Experimentally, AlNbO4 (C2/m) has a = 12.156, b = 3.735, c = 6.489 Å (X-ray powder diffraction, on the paper's own axes). monoclinic AlNbO4 (C2/m) (+0.75% uniaxial strain along [010]) was studied in DFT-HSE06, where its lattice constant a equals 12.07 Å, its lattice constant b equals 3.789 Å, its lattice constant c equals 6.446 Å, its density equals 4.345 g/cm³, its mean distance to the nearest neighbour equals 1.855 Å and its shortest distance from Nb to its first shell of neighbours equals 1.779 Å.

Within DFT-r2SCAN, W₄Mo₃ (R3̄m) is found to have a lattice constant a of 4.471 Å, a lattice constant c of 19.16 Å, a density of 15.37 g/cm³, a mean distance to the nearest neighbour of 2.736 Å, a shortest distance from Mo to its first shell of neighbours of 2.736 Å and a longest distance from Mo to its first shell of neighbours of 2.739 Å.

PdB2F8 (C2/m) was studied in rev-vdW-DF2 (remark: doubtful), where its lattice constant a equals 10.16 Å and its lattice constant b equals 6.086 Å.

Within DFT-PBEsol, InAl3N4 (Pm) (+1% biaxial strain in the (001) plane) is found to have a lattice constant a of 5.246 Å, a lattice constant b of 3.231 Å, a lattice constant c of 5.551 Å, a density of 4.443 g/cm³, a mean distance to the nearest neighbour of 1.923 Å and a shortest distance from Al to its first shell of neighbours of 1.848 Å.

Within DFT-r2SCAN, Ti₅Co₆Ni (Immm) is found to have a lattice constant a of 3.991 Å, a lattice constant b of 6.218 Å, a lattice constant c of 11.90 Å, a density of 7.329 g/cm³, a mean distance to the nearest neighbour of 2.453 Å and a shortest distance from Ni to its first shell of neighbours of 2.599 Å.

Al8N2P4SbAs (Amm2) (-0.75% uniaxial strain along [001]) was studied in DFT-r2SCAN, where its lattice constant a equals 7.663 Å, its lattice constant b equals 7.487 Å, its lattice constant c equals 10.29 Å, its density equals 3.174 g/cm³, its mean distance to the nearest neighbour equals 2.164 Å and its shortest distance from P to its first shell of neighbours equals 2.335 Å.

Within DFT-r2SCAN, Ag₄Cu₅ (I4/mmm) is found to have a lattice constant a of 2.912 Å, a lattice constant c of 29.92 Å, a density of 9.808 g/cm³ and a mean distance to the nearest neighbour of 2.607 Å.

As measured, unstrained Ni3N (P6322) has a = 4.622, c = 4.306 Å. As measured, unstrained Ni3N (hexagonal, P6322) has a density of 7.66 g/cm³. Ni3N (P6322) (-0.5% uniaxial strain along [1-100]) was studied in DFT-r2SCAN, where its lattice constant a equals 4.557 Å, its lattice constant c equals 4.250 Å, its density equals 8.233 g/cm³, its mean distance to the nearest neighbour equals 1.863 Å, its shortest distance from Ni to its first shell of neighbours equals 1.862 Å and its longest distance from Ni to its first shell of neighbours equals 1.866 Å.

Ba₂Ag₄CuGe₃ (P4̄m2) ((001) plane strained biaxially by +1.5%) was studied in DFT-r2SCAN, where its lattice constant a equals 4.692 Å, its lattice constant c equals 10.45 Å, its density equals 7.130 g/cm³, its mean distance to the nearest neighbour equals 2.827 Å, its shortest distance from Ge to its first shell of neighbours equals 2.638 Å and its longest distance from Ge to its first shell of neighbours equals 2.703 Å.

Hf₂CrMn (Fm3̄m) (under uniaxial strain of -2% in the [111] direction) was studied in DFT-PBEsol, where its lattice constant a equals 6.323 Å, its density equals 12.20 g/cm³, its mean distance to the nearest neighbour equals 2.687 Å, its shortest distance from Cr to its first shell of neighbours equals 2.692 Å, its longest distance from Cr to its first shell of neighbours equals 2.753 Å and its mean transverse strain equals 0.683 %.

ordered Hg₀.₂Zn₀.₈S₀.₂Se₀.₈ (R3m) was studied in DFT-HSE06, where its lattice constant a equals 4.047 Å, its lattice constant c equals 50.00 Å, its density equals 5.690 g/cm³ and its mean distance to the nearest neighbour equals 2.452 Å.

CaNi₃Si₂ (P6/mmm) was studied in DFT-r2SCAN, where its lattice constant a equals 5.179 Å, its lattice constant c equals 3.572 Å, its density equals 5.451 g/cm³ and its mean distance to the nearest neighbour equals 2.439 Å.

Within DFT-PBEsol, Mn₃CoNi₄ (P4/mmm) ((001) plane strained biaxially by +1.5%) is found to have a lattice constant a of 2.461 Å, a lattice constant c of 14.09 Å, a density of 8.924 g/cm³, a mean distance to the nearest neighbour of 2.461 Å, a shortest distance from Co to its first shell of neighbours of 2.461 Å and a longest distance from Co to its first shell of neighbours of 2.464 Å.

Within DFT-HSE06, LaLiCdAs₂ (P3m1) ((0001) plane strained biaxially by +1.5%) is found to have a lattice constant a of 4.471 Å, a lattice constant c of 7.062 Å, a density of 5.544 g/cm³, a mean distance to the nearest neighbour of 2.776 Å, a shortest distance from Li to its first shell of neighbours of 2.729 Å and a longest distance from Li to its first shell of neighbours of 3.135 Å.

GePbC₂ (P3m1) was studied in r²SCAN+rVV10, where its lattice constant a equals 3.287 Å, its lattice constant c equals 26.05 Å, its density equals 8.280 g/cm³, its mean distance to the nearest neighbour equals 2.005 Å, its shortest distance from C to its first shell of neighbours equals 1.524 Å and its longest distance from C to its first shell of neighbours equals 2.297 Å.

MnFe6 (C2/m) was studied in DFT-PBEsol (remark: not the ground state; doubtful), where its lattice constant a equals 10.56 Å, its lattice constant b equals 2.412 Å, its lattice constant c equals 5.927 Å, its density equals 9.260 g/cm³, its mean distance to the nearest neighbour equals 2.409 Å and its β of the conventional cell equals 112.1 °.

Within r²SCAN+D3(BJ), HfSnS₂Te₂ (P3̄m1) is found to have a lattice constant a of 3.798 Å, a lattice constant c of 12.64 Å, a density of 6.482 g/cm³ and a mean distance to the nearest neighbour of 2.731 Å.

Within DFT-PBEsol, PdNiSn₆ (P1̄) is found to have a lattice constant a of 5.769 Å, a lattice constant b of 5.919 Å, a lattice constant c of 6.585 Å, a density of 7.784 g/cm³ and a mean distance to the nearest neighbour of 2.534 Å.

In the lab, HfPdSi (Pnma) shows a = 6.57, b = 3.874, c = 7.565 Å (diffraction, on the paper's own axes). HfPdSi (Pnma) ((001) plane strained biaxially by +1.5%) was studied in DFT-r2SCAN, where its lattice constant a equals 6.662 Å, its lattice constant b equals 3.928 Å, its lattice constant c equals 7.476 Å, its density equals 10.63 g/cm³, its mean distance to the nearest neighbour equals 2.572 Å and its shortest distance from Pd to its first shell of neighbours equals 2.482 Å.

Hf₃Zr₂CrN₆ (P2/m) (under uniaxial strain of -1% in the [100] direction) was studied in DFT-PBEsol, where its lattice constant a equals 5.380 Å, its lattice constant b equals 3.166 Å, its lattice constant c equals 7.737 Å, its density equals 10.76 g/cm³, its mean distance to the nearest neighbour equals 2.184 Å and its shortest distance from N to its first shell of neighbours equals 2.140 Å.

When CO2 (cubic, Pa-3) at ambient pressure is measured, the density is 1.56 g/cm³ (194 K). carbon dioxide (P4₂/mnm) (pressure: 1.5 GPa) was studied in HSE06+D3, where its lattice constant a equals 4.133 Å, its lattice constant c equals 4.648 Å, its density equals 1.841 g/cm³, its mean distance to the nearest neighbour equals 1.161 Å, its shortest distance from O to its first shell of neighbours equals 1.161 Å and its longest distance from O to its first shell of neighbours equals 1.161 Å.

KNaBeGeCl6 (R3) (-1% biaxial strain in the (0001) plane) was studied in DFT-HSE06, where its lattice constant a equals 6.748 Å, its lattice constant c equals 22.27 Å, its density equals 2.022 g/cm³, its mean distance to the nearest neighbour equals 2.308 Å, its shortest distance from Na to its first shell of neighbours equals 2.862 Å and its longest distance from Na to its first shell of neighbours equals 2.923 Å.

Ru₄Cu (Immm) ((001) plane strained biaxially by +2.4%) was studied in DFT-r2SCAN, where its lattice constant a equals 2.756 Å, its lattice constant b equals 3.815 Å, its lattice constant c equals 13.01 Å, its density equals 11.36 g/cm³, its mean distance to the nearest neighbour equals 2.567 Å and its shortest distance from Ru to its first shell of neighbours equals 2.542 Å.

Within DFT-r2SCAN, Ti₃Nb₃Ir₂ (Pmm2) (remark: doubtful: a label or description may not fit the structure that was computed) is found to have a lattice constant a of 5.075 Å and a lattice constant b of 5.088 Å.